First-principles data

Formula & Space group & Case & Functional & Result & measured \\
\hline
rhombohedral La$_2$TeF$_4$ & R$\bar{3}$m & temperature: 300 & Boltzmann equation in PET-MAD, on a structure that the potential relaxed and DFT didn't & mean phonon thermal conductivity κ$_{ph}$ at 300 K from the Peierls-Boltzmann equation with a learned interatomic potential 2.79 W m-1 K-1; MLIP-BTE lattice thermal conductivity κ$_L$ in the best-conducting direction at 300 K 2.99 W m-1 K-1; lattice contribution to the thermal conductivity at 300 K, minimized over direction (Boltzmann equation, ML interatomic potential) 2.40 W m-1 K-1; κ$_{ph}$ anisotropy ratio (max/min, 300 K, MLFF + BTE) 1.25; orientation-averaged phonon thermal conductivity at 300 K excluding phonon-isotope scattering (BTE with MLIP force constants) 2.81 W m-1 K-1; mode-averaged relative phonon linewidth ⟨Γ/ω⟩ (MLFF + BTE, 300 K) 3.5 % & - \\
hexagonal La$_3$AgSiSe$_7$ & P6$_3$ & temperature: 300 & Boltzmann equation in PET-MAD, on a structure that the potential relaxed and DFT didn't & mean phonon thermal conductivity κ$_{ph}$ at 300 K from the Peierls-Boltzmann equation with a learned interatomic potential 1.12 W m-1 K-1; MLIP-BTE lattice thermal conductivity κ$_L$ in the best-conducting direction at 300 K 1.58 W m-1 K-1; lattice contribution to the thermal conductivity at 300 K, minimized over direction (Boltzmann equation, ML interatomic potential) 0.88 W m-1 K-1; κ$_{ph}$ anisotropy ratio (max/min, 300 K, MLFF + BTE) 1.80; orientation-averaged phonon thermal conductivity at 300 K excluding phonon-isotope scattering (BTE with MLIP force constants) 1.13 W m-1 K-1; mode-averaged relative phonon linewidth ⟨Γ/ω⟩ (MLFF + BTE, 300 K) 2.3 % & - \\
trigonal BiLaO$_6$Zr & P312, #149 & temperature: 300 & Boltzmann equation in PET-MAD (on a structure that the potential relaxed and DFT didn't) & mean phonon thermal conductivity κ$_{ph}$ at 300 K from the Peierls-Boltzmann equation with a learned interatomic potential 5.30 W m-1 K-1; MLIP-BTE lattice thermal conductivity κ$_L$ in the best-conducting direction at 300 K 5.70 W m-1 K-1; lattice contribution to the thermal conductivity at 300 K, minimized over direction (Boltzmann equation, ML interatomic potential) 4.50 W m-1 K-1; κ$_{ph}$ anisotropy ratio (max/min, 300 K, MLFF + BTE) 1.26; orientation-averaged phonon thermal conductivity at 300 K excluding phonon-isotope scattering (BTE with MLIP force constants) 5.40 W m-1 K-1; mode-averaged relative phonon linewidth ⟨Γ/ω⟩ (MLFF + BTE, 300 K) 1.8 % & - \\
AgCu2TaSe4 & P-42m & temperature: 300 & Boltzmann equation in PET-MAD, on a structure that the potential relaxed and DFT didn't & mean phonon thermal conductivity κ$_{ph}$ at 300 K from the Peierls-Boltzmann equation with a learned interatomic potential 1.48 W m-1 K-1; MLIP-BTE lattice thermal conductivity κ$_L$ in the best-conducting direction at 300 K 1.57 W m-1 K-1; lattice contribution to the thermal conductivity at 300 K, minimized over direction (Boltzmann equation, ML interatomic potential) 1.30 W m-1 K-1; κ$_{ph}$ anisotropy ratio (max/min, 300 K, MLFF + BTE) 1.21; orientation-averaged phonon thermal conductivity at 300 K excluding phonon-isotope scattering (BTE with MLIP force constants) 1.48 W m-1 K-1; mode-averaged relative phonon linewidth ⟨Γ/ω⟩ (MLFF + BTE, 300 K) 3.2 % & - \\
K3AgO2 & Ibam & temperature: 300 & Boltzmann equation in PET-MAD, on a structure that the potential relaxed and DFT didn't & mean phonon thermal conductivity κ$_{ph}$ at 300 K from the Peierls-Boltzmann equation with a learned interatomic potential 1.36 W m-1 K-1; MLIP-BTE lattice thermal conductivity κ$_L$ in the best-conducting direction at 300 K 1.57 W m-1 K-1; lattice contribution to the thermal conductivity at 300 K, minimized over direction (Boltzmann equation, ML interatomic potential) 1.11 W m-1 K-1; κ$_{ph}$ anisotropy ratio (max/min, 300 K, MLFF + BTE) 1.42; orientation-averaged phonon thermal conductivity at 300 K excluding phonon-isotope scattering (BTE with MLIP force constants) 1.36 W m-1 K-1; mode-averaged relative phonon linewidth ⟨Γ/ω⟩ (MLFF + BTE, 300 K) 5.0 % & - \\
trigonal La$_2$GeI$_2$ & P$\bar{3}$m1 & temperature: 300 & Boltzmann equation in PET-MAD, on a structure that the potential relaxed and DFT didn't & mean phonon thermal conductivity κ$_{ph}$ at 300 K from the Peierls-Boltzmann equation with a learned interatomic potential 3.19 W m-1 K-1; MLIP-BTE lattice thermal conductivity κ$_L$ in the best-conducting direction at 300 K 4.64 W m-1 K-1; lattice contribution to the thermal conductivity at 300 K, minimized over direction (Boltzmann equation, ML interatomic potential) 0.31 W m-1 K-1; κ$_{ph}$ anisotropy ratio (max/min, 300 K, MLFF + BTE) 15.05; orientation-averaged phonon thermal conductivity at 300 K excluding phonon-isotope scattering (BTE with MLIP force constants) 3.20 W m-1 K-1; mode-averaged relative phonon linewidth ⟨Γ/ω⟩ (MLFF + BTE, 300 K) 1.3 % & - \\
monoclinic SrGeS$_2$ & P2$_1$/m & temperature: 300 & Boltzmann equation in PET-OMAD (on a structure that the potential relaxed and DFT didn't) & mean phonon thermal conductivity κ$_{ph}$ at 300 K from the Peierls-Boltzmann equation with a learned interatomic potential 3.80 W m-1 K-1; MLIP-BTE lattice thermal conductivity κ$_L$ in the best-conducting direction at 300 K 5.20 W m-1 K-1; lattice contribution to the thermal conductivity at 300 K, minimized over direction (Boltzmann equation, ML interatomic potential) 1.90 W m-1 K-1; κ$_{ph}$ anisotropy ratio (max/min, 300 K, MLFF + BTE) 2.77; orientation-averaged phonon thermal conductivity at 300 K excluding phonon-isotope scattering (BTE with MLIP force constants) 3.80 W m-1 K-1; mode-averaged relative phonon linewidth ⟨Γ/ω⟩ (MLFF + BTE, 300 K) 2.4 % & - \\
monoclinic La$_2$ZnSe$_2$Br$_4$ & C2 & temperature: 300 & Boltzmann equation in PET-MAD, on a structure that the potential relaxed and DFT didn't & mean phonon thermal conductivity κ$_{ph}$ at 300 K from the Peierls-Boltzmann equation with a learned interatomic potential 1.23 W m-1 K-1; MLIP-BTE lattice thermal conductivity κ$_L$ in the best-conducting direction at 300 K 1.48 W m-1 K-1; lattice contribution to the thermal conductivity at 300 K, minimized over direction (Boltzmann equation, ML interatomic potential) 0.83 W m-1 K-1; κ$_{ph}$ anisotropy ratio (max/min, 300 K, MLFF + BTE) 1.78; orientation-averaged phonon thermal conductivity at 300 K excluding phonon-isotope scattering (BTE with MLIP force constants) 1.23 W m-1 K-1; mode-averaged relative phonon linewidth ⟨Γ/ω⟩ (MLFF + BTE, 300 K) 2.8 % & - \\
O3-NaRhO$_2$ & R$\bar{3}$m & temperature: 300 & Boltzmann equation in PET-MAD (on a structure that the potential relaxed and DFT didn't) & mean phonon thermal conductivity κ$_{ph}$ at 300 K from the Peierls-Boltzmann equation with a learned interatomic potential 37.50 W m-1 K-1; MLIP-BTE lattice thermal conductivity κ$_L$ in the best-conducting direction at 300 K 51.20 W m-1 K-1; lattice contribution to the thermal conductivity at 300 K, minimized over direction (Boltzmann equation, ML interatomic potential) 10.3 W m-1 K-1; κ$_{ph}$ anisotropy ratio (max/min, 300 K, MLFF + BTE) 4.94; orientation-averaged phonon thermal conductivity at 300 K excluding phonon-isotope scattering (BTE with MLIP force constants) 37.60 W m-1 K-1; mode-averaged relative phonon linewidth ⟨Γ/ω⟩ (MLFF + BTE, 300 K) 1.2 % & - \\
HfPtGe & F-43m & temperature: 300 & Boltzmann equation in PET-MAD, on a structure that the potential relaxed and DFT didn't & mean phonon thermal conductivity κ$_{ph}$ at 300 K from the Peierls-Boltzmann equation with a learned interatomic potential 19.08 W m-1 K-1; MLIP-BTE lattice thermal conductivity κ$_L$ in the best-conducting direction at 300 K 19.08 W m-1 K-1; lattice contribution to the thermal conductivity at 300 K, minimized over direction (Boltzmann equation, ML interatomic potential) 19.08 W m-1 K-1; κ$_{ph}$ anisotropy ratio (max/min, 300 K, MLFF + BTE) 1.00; orientation-averaged phonon thermal conductivity at 300 K excluding phonon-isotope scattering (BTE with MLIP force constants) 19.35 W m-1 K-1; mode-averaged relative phonon linewidth ⟨Γ/ω⟩ (MLFF + BTE, 300 K) 0.5 % & - \\
rhombohedral Ba$_2$YBiO$_6$ & R$\bar{3}$ & temperature: 300 & Boltzmann equation in PET-MAD, on a structure that the potential relaxed and DFT didn't & mean phonon thermal conductivity κ$_{ph}$ at 300 K from the Peierls-Boltzmann equation with a learned interatomic potential 2.12 W m-1 K-1; MLIP-BTE lattice thermal conductivity κ$_L$ in the best-conducting direction at 300 K 2.45 W m-1 K-1; lattice contribution to the thermal conductivity at 300 K, minimized over direction (Boltzmann equation, ML interatomic potential) 1.95 W m-1 K-1; κ$_{ph}$ anisotropy ratio (max/min, 300 K, MLFF + BTE) 1.25; orientation-averaged phonon thermal conductivity at 300 K excluding phonon-isotope scattering (BTE with MLIP force constants) 2.12 W m-1 K-1; mode-averaged relative phonon linewidth ⟨Γ/ω⟩ (MLFF + BTE, 300 K) 3.3 % & - \\
monoclinic Na$_2$SrHfO$_4$ & P2/c & temperature: 300 & Boltzmann equation in PET-MAD, on a structure that the potential relaxed and DFT didn't & mean phonon thermal conductivity κ$_{ph}$ at 300 K from the Peierls-Boltzmann equation with a learned interatomic potential 4.58 W m-1 K-1; MLIP-BTE lattice thermal conductivity κ$_L$ in the best-conducting direction at 300 K 5.22 W m-1 K-1; lattice contribution to the thermal conductivity at 300 K, minimized over direction (Boltzmann equation, ML interatomic potential) 4.08 W m-1 K-1; κ$_{ph}$ anisotropy ratio (max/min, 300 K, MLFF + BTE) 1.28; orientation-averaged phonon thermal conductivity at 300 K excluding phonon-isotope scattering (BTE with MLIP force constants) 4.59 W m-1 K-1; mode-averaged relative phonon linewidth ⟨Γ/ω⟩ (MLFF + BTE, 300 K) 2.2 % & - \\
AlGeF7 & Imma & temperature: 300 & Boltzmann equation in PET-MAD, on a structure that the potential relaxed and DFT didn't & mean phonon thermal conductivity κ$_{ph}$ at 300 K from the Peierls-Boltzmann equation with a learned interatomic potential 3.29 W m-1 K-1; MLIP-BTE lattice thermal conductivity κ$_L$ in the best-conducting direction at 300 K 4.38 W m-1 K-1; lattice contribution to the thermal conductivity at 300 K, minimized over direction (Boltzmann equation, ML interatomic potential) 1.87 W m-1 K-1; κ$_{ph}$ anisotropy ratio (max/min, 300 K, MLFF + BTE) 2.34; orientation-averaged phonon thermal conductivity at 300 K excluding phonon-isotope scattering (BTE with MLIP force constants) 3.30 W m-1 K-1; mode-averaged relative phonon linewidth ⟨Γ/ω⟩ (MLFF + BTE, 300 K) 2.1 % & - \\
tetragonal scandium phosphate (ScPO$_4$) & I4$_1$/amd & temperature: 300, grain: 20 & Boltzmann equation in PET-MAD, on a structure that the potential relaxed and DFT didn't & mean phonon thermal conductivity κ$_{ph}$ at 300 K from the Peierls-Boltzmann equation with a learned interatomic potential 15.02 W m-1 K-1; MLIP-BTE lattice thermal conductivity κ$_L$ in the best-conducting direction at 300 K 20.92 W m-1 K-1; lattice contribution to the thermal conductivity at 300 K, minimized over direction (Boltzmann equation, ML interatomic potential) 12.07 W m-1 K-1; κ$_{ph}$ anisotropy ratio (max/min, 300 K, MLFF + BTE) 1.73; orientation-averaged phonon thermal conductivity at 300 K excluding phonon-isotope scattering (BTE with MLIP force constants) 15.05 W m-1 K-1; mode-averaged relative phonon linewidth ⟨Γ/ω⟩ (MLFF + BTE, 300 K) 1.2 % & - \\
MgZr2I4Cl2 & P-3m1 & temperature: 300 & Boltzmann equation in PET-MAD, on a structure that the potential relaxed and DFT didn't & mean phonon thermal conductivity κ$_{ph}$ at 300 K from the Peierls-Boltzmann equation with a learned interatomic potential 6.47 W m-1 K-1; orientation-averaged phonon thermal conductivity at 300 K excluding phonon-isotope scattering (BTE with MLIP force constants) 6.52 W m-1 K-1; τ$_{4ph}$⁻¹/τ$_{tot}$⁻¹ for heat-carrying phonons at T = 300 K (machine-learned potential, Boltzmann equation) 7 %; phonon mean free path at 50% cumulative lattice thermal conductivity at 300 K (BTE, machine-learning potential) 43.0 nm & - \\
trigonal lanthanum oxyselenide (La$_2$O$_2$Se) & P$\bar{3}$m1 & temperature: 300 & Boltzmann equation in PET-MAD, on a structure that the potential relaxed and DFT didn't & mean phonon thermal conductivity κ$_{ph}$ at 300 K from the Peierls-Boltzmann equation with a learned interatomic potential 8.19 W m-1 K-1; MLIP-BTE lattice thermal conductivity κ$_L$ in the best-conducting direction at 300 K 8.68 W m-1 K-1; lattice contribution to the thermal conductivity at 300 K, minimized over direction (Boltzmann equation, ML interatomic potential) 7.21 W m-1 K-1; κ$_{ph}$ anisotropy ratio (max/min, 300 K, MLFF + BTE) 1.20; orientation-averaged phonon thermal conductivity at 300 K excluding phonon-isotope scattering (BTE with MLIP force constants) 8.32 W m-1 K-1; mode-averaged relative phonon linewidth ⟨Γ/ω⟩ (MLFF + BTE, 300 K) 1.8 % & - \\
trigonal platinum diselenide (PtSe$_2$) & P$\bar{3}$m1 & temperature: 300 & Boltzmann equation in PET-MAD, on a structure that the potential relaxed and DFT didn't & mean phonon thermal conductivity κ$_{ph}$ at 300 K from the Peierls-Boltzmann equation with a learned interatomic potential 35.56 W m-1 K-1; MLIP-BTE lattice thermal conductivity κ$_L$ in the best-conducting direction at 300 K 52.06 W m-1 K-1; lattice contribution to the thermal conductivity at 300 K, minimized over direction (Boltzmann equation, ML interatomic potential) 2.55 W m-1 K-1; κ$_{ph}$ anisotropy ratio (max/min, 300 K, MLFF + BTE) 20.44; orientation-averaged phonon thermal conductivity at 300 K excluding phonon-isotope scattering (BTE with MLIP force constants) 37.13 W m-1 K-1; mode-averaged relative phonon linewidth ⟨Γ/ω⟩ (MLFF + BTE, 300 K) 0.4 % & thermal conductivity 38.9 W/(m K) (in the basal plane, 42 nm thick flake, from Eg mode, optothermal Raman) \\
tetragonal CeZnAsN & P4/nmm & temperature: 300 & Boltzmann equation in PET-OMat, on a structure that the potential relaxed and DFT didn't & mean phonon thermal conductivity κ$_{ph}$ at 300 K from the Peierls-Boltzmann equation with a learned interatomic potential 4.91 W m-1 K-1; MLIP-BTE lattice thermal conductivity κ$_L$ in the best-conducting direction at 300 K 6.62 W m-1 K-1; lattice contribution to the thermal conductivity at 300 K, minimized over direction (Boltzmann equation, ML interatomic potential) 1.49 W m-1 K-1; κ$_{ph}$ anisotropy ratio (max/min, 300 K, MLFF + BTE) 4.44; orientation-averaged phonon thermal conductivity at 300 K excluding phonon-isotope scattering (BTE with MLIP force constants) 4.93 W m-1 K-1; mode-averaged relative phonon linewidth ⟨Γ/ω⟩ (MLFF + BTE, 300 K) 2.4 % & - \\
hexagonal CsSrBiO$_3$ & P6$_3$mc & temperature: 300 & Boltzmann equation in PET-MAD, on a structure that the potential relaxed and DFT didn't & mean phonon thermal conductivity κ$_{ph}$ at 300 K from the Peierls-Boltzmann equation with a learned interatomic potential 1.92 W m-1 K-1; MLIP-BTE lattice thermal conductivity κ$_L$ in the best-conducting direction at 300 K 2.61 W m-1 K-1; lattice contribution to the thermal conductivity at 300 K, minimized over direction (Boltzmann equation, ML interatomic potential) 1.58 W m-1 K-1; κ$_{ph}$ anisotropy ratio (max/min, 300 K, MLFF + BTE) 1.65; orientation-averaged phonon thermal conductivity at 300 K excluding phonon-isotope scattering (BTE with MLIP force constants) 1.93 W m-1 K-1; mode-averaged relative phonon linewidth ⟨Γ/ω⟩ (MLFF + BTE, 300 K) 4.1 % & - \\
orthorhombic CsP$_2$N$_3$F$_2$ & Fdd2 & temperature: 300 & Boltzmann equation in PET-MAD, on a structure that the potential relaxed and DFT didn't & mean phonon thermal conductivity κ$_{ph}$ at 300 K from the Peierls-Boltzmann equation with a learned interatomic potential 2.34 W m-1 K-1; MLIP-BTE lattice thermal conductivity κ$_L$ in the best-conducting direction at 300 K 2.87 W m-1 K-1; lattice contribution to the thermal conductivity at 300 K, minimized over direction (Boltzmann equation, ML interatomic potential) 1.84 W m-1 K-1; κ$_{ph}$ anisotropy ratio (max/min, 300 K, MLFF + BTE) 1.56; orientation-averaged phonon thermal conductivity at 300 K excluding phonon-isotope scattering (BTE with MLIP force constants) 2.34 W m-1 K-1; mode-averaged relative phonon linewidth ⟨Γ/ω⟩ (MLFF + BTE, 300 K) 2.0 % & - \\
trigonal Sm$_2$ONBr & P$\bar{3}$m1 & temperature: 300 & Boltzmann equation in PET-OMat, on a structure that the potential relaxed and DFT didn't & mean phonon thermal conductivity κ$_{ph}$ at 300 K from the Peierls-Boltzmann equation with a learned interatomic potential 6.08 W m-1 K-1; MLIP-BTE lattice thermal conductivity κ$_L$ in the best-conducting direction at 300 K 8.30 W m-1 K-1; lattice contribution to the thermal conductivity at 300 K, minimized over direction (Boltzmann equation, ML interatomic potential) 1.63 W m-1 K-1; κ$_{ph}$ anisotropy ratio (max/min, 300 K, MLFF + BTE) 5.09; orientation-averaged phonon thermal conductivity at 300 K excluding phonon-isotope scattering (BTE with MLIP force constants) 6.31 W m-1 K-1; mode-averaged relative phonon linewidth ⟨Γ/ω⟩ (MLFF + BTE, 300 K) 1.5 % & - \\
monoclinic aluminum niobate & - & temperature: 300 & Boltzmann equation in PET-MAD, on a structure that the potential relaxed and DFT didn't & mean phonon thermal conductivity κ$_{ph}$ at 300 K from the Peierls-Boltzmann equation with a learned interatomic potential 13.86 W m-1 K-1; MLIP-BTE lattice thermal conductivity κ$_L$ in the best-conducting direction at 300 K 18.25 W m-1 K-1; lattice contribution to the thermal conductivity at 300 K, minimized over direction (Boltzmann equation, ML interatomic potential) 11.28 W m-1 K-1; κ$_{ph}$ anisotropy ratio (max/min, 300 K, MLFF + BTE) 1.62; orientation-averaged phonon thermal conductivity at 300 K excluding phonon-isotope scattering (BTE with MLIP force constants) 13.87 W m-1 K-1; mode-averaged relative phonon linewidth ⟨Γ/ω⟩ (MLFF + BTE, 300 K) 1.5 % & thermal conductivity 2 W/(m K) (polycrystal, 90.6% dense, 298 K, laser flash with DSC heat capacity) \\
cubic calcium iodide (CaI$_2$) & Fd$\bar{3}$m & temperature: 300 & Boltzmann equation in PET-MAD, on a structure that the potential relaxed and DFT didn't & mean phonon thermal conductivity κ$_{ph}$ at 300 K from the Peierls-Boltzmann equation with a learned interatomic potential 1.22 W m-1 K-1; MLIP-BTE lattice thermal conductivity κ$_L$ in the best-conducting direction at 300 K 1.22 W m-1 K-1; lattice contribution to the thermal conductivity at 300 K, minimized over direction (Boltzmann equation, ML interatomic potential) 1.22 W m-1 K-1; κ$_{ph}$ anisotropy ratio (max/min, 300 K, MLFF + BTE) 1.00; orientation-averaged phonon thermal conductivity at 300 K excluding phonon-isotope scattering (BTE with MLIP force constants) 1.22 W m-1 K-1; mode-averaged relative phonon linewidth ⟨Γ/ω⟩ (MLFF + BTE, 300 K) 2.0 % & - \\
ScGeAsS2 & Pmn21 & temperature: 300 & Boltzmann equation in PET-OMAD (on a structure that the potential relaxed and DFT didn't) & mean phonon thermal conductivity κ$_{ph}$ at 300 K from the Peierls-Boltzmann equation with a learned interatomic potential 5.90 W m-1 K-1; MLIP-BTE lattice thermal conductivity κ$_L$ in the best-conducting direction at 300 K 9.70 W m-1 K-1; lattice contribution to the thermal conductivity at 300 K, minimized over direction (Boltzmann equation, ML interatomic potential) 2.60 W m-1 K-1; κ$_{ph}$ anisotropy ratio (max/min, 300 K, MLFF + BTE) 3.73; orientation-averaged phonon thermal conductivity at 300 K excluding phonon-isotope scattering (BTE with MLIP force constants) 6.00 W m-1 K-1; mode-averaged relative phonon linewidth ⟨Γ/ω⟩ (MLFF + BTE, 300 K) 1.2 % & - \\